Compound, Space group, Case, measured, Method, Remark, Result
ordered Ga0.6Al0.4Sb, No. 119, -, -, PBE, -, formation enthalpy -0.16 eV per atom
SrMg4Ti, No. 187, "neutral Sr vacancy defect (Vac_Sr), cell size N_atoms = 36", -, LDA, -, spin polarisation near the Fermi level -4.97 %; maximum local spin moment 0.651 μB
ordered Mg0.5Cd0.5SnP2, No. 82, "Sb substituting for Cd (Sb_Cd), substitution level 1/4", -, PET-OMat-S (machine-learned potential), -, substitutional energy 1.81 eV
RbLuO2, No. 166, "Hf substituting for Lu (Hf_Lu), doped with 25% hafnium", -, PBE, -, calculated widest DOS gap near the Fermi level EF 3.389 eV; calculated gap between the highest occupied and lowest unoccupied levels 0.000 eV
MnPtSeS3, -, isolated sheet, -, WC, -, maximum local spin moment 2.938 μB
HfWN, No. 157, "B substituting for N (B_N) (site 2 of 2), substitution level 1/9", -, LDA, -, electronic density of states near the Fermi level (within about 0.4 eV) 0.322 states/eV per atom
Ag2TiWO6, R3, -, -, HSEsol, -, calculated band gap 3.00 eV
ZrSnSe2Te2, No. 10, -, -, LDA, -, cell volume per atom 28.2 Å3/atom
WSiC2 (11-20) surface, No. 156, 9.3 Å thick film, -, PBE, -, electronic density of states near the Fermi level (within about 0.2 eV) 0.346 states/eV per atom
Ru2HgSi (110) surface, No. 123, 6.2 Å thick film, -, PBEsol, -, surface energy γ 1.74 J/m2
TiSn2Se6, No. 164, "neutral Ti vacancy defect (Vac_Ti), cell size N_atoms = 36", -, PBE+D3(BJ), -, calculated gap between the highest occupied and lowest unoccupied levels 0.000 eV
lithium niobite (LiNbO2), No. 194, -, "a = 2.9, c = 10.46 Å (experimental value quoted from earlier work)", r²SCAN, -, cell length a 2.903 angstrom; unit-cell parameter c 10.44 angstrom
Ti6Pt7Al16, No. 225, "Cd substituting for Al (Cd_Al) (12-fold site), substitution level 1/16", -, PET-OMat-S (machine-learned potential), -, substitutional energy 1.84 eV
ordered InSe0.75S0.25, No. 8, "isolated sheet, 1L", -, HSE06@PBE, -, calculated Eg^dir 2.448 eV
BaCa2F6, P-3m1, "(10-10) surface, 14.0 Å film", -, HSE06@PBE, -, E_vac − E_VBM 8.52 eV
R-manganese dioxide (001) surface, -, 9.2 Å thick film, -, PBE, not the ground state; doubtful: it includes the strain energy of another functional's geometry, surface energy γ 0.56 J/m2
fcc copper (110) surface, -, 8.8 Å thick film, -, PBEsol, -, electronic density of states near the Fermi level (within about 0.2 eV) 0.292 states/eV per atom
TiCrN2, P4/mmm, "(110) surface, 4.2 Å film", -, PBE, -, calculated band gap 0.00 eV
ordered Sc0.5Al0.5N, No. 156, "neutral interstitial Cu (Cu_i), supercell size: 36 atoms, reference: pure elements", -, PBE, -, E_f 4.01 eV
LuScSi2O7, No. 5, "N substituting for O (N_O) (site 3 of 4), substitution level 1/21", -, PBE, -, calculated widest DOS gap near the Fermi level EF 3.129 eV; calculated gap between the highest occupied and lowest unoccupied levels 0.841 eV
rocksalt indium nitride (001) surface, -, 9.4 Å thick film, -, PBE+SOC, -, WF 4.19 eV
ordered ZnS0.5Se0.5, No. 160, -, -, LDA, -, calculated Eg^dir 1.302 eV
GaAl6, No. 12, "neutral Ga antisite on the Al site (Ga_Al) (next to 10 Al and 2 Ga), 35-atom supercell, Al-rich conditions", -, PBE, doubtful: it includes the strain energy of another functional's geometry, E_f 0.04 eV
Ti3Mo3Co7, No. 160, -, -, r²SCAN, -, electronic density of states near the Fermi level (within about 0.4 eV) 1.280 states/eV per atom
CsRbPtCl6, No. 216, -, -, PBE, -, enthalpy of mixing ΔH_mix from the Fm-3m end members Cs2PtCl6 and Rb2PtCl6 2.428 meV per atom
TiRuO4 (110) surface, No. 109, 9.3 Å thick film, -, PBE, -, WF 6.31 eV
Li2Mg, No. 139, -, -, vdW-DF-C09, -, cell volume per atom 20.2 Å3/atom
In6GaAs7, No. 1, "neutral Ga self-interstitial (Ga_i), supercell size: 28 atoms, reference: pure elements", -, PET-OMAD-S (machine-learned potential), -, E_f 1.54 eV
PtGa, -, "(110) film, about 10 Å thick, with Ge for the outermost Ga", -, PBEsol, -, WF 4.86 eV
B33 ZrNi (010) surface, No. 63, 9.9 Å thick film, -, SevenNet-0 (machine-learned potential), -, surface energy γ 1.52 J/m2
Mg2Zn3Te5, R3m, "Cl substituting for Te (site 4 of 5), 1 in 20", -, PET-OMAD-S (machine-learned potential), -, substitutional energy -0.71 eV
Mg2CdZn3O6, P3m1, "F substituting for O (site 5 of 6), 1 in 18", -, PBE, -, cell length a 3.331 angstrom; unit-cell parameter c 16.31 angstrom; mean dopant-site bond length (CN = 4) 2.279 angstrom; atomic volume change ΔΩ/Ω0 0.563 %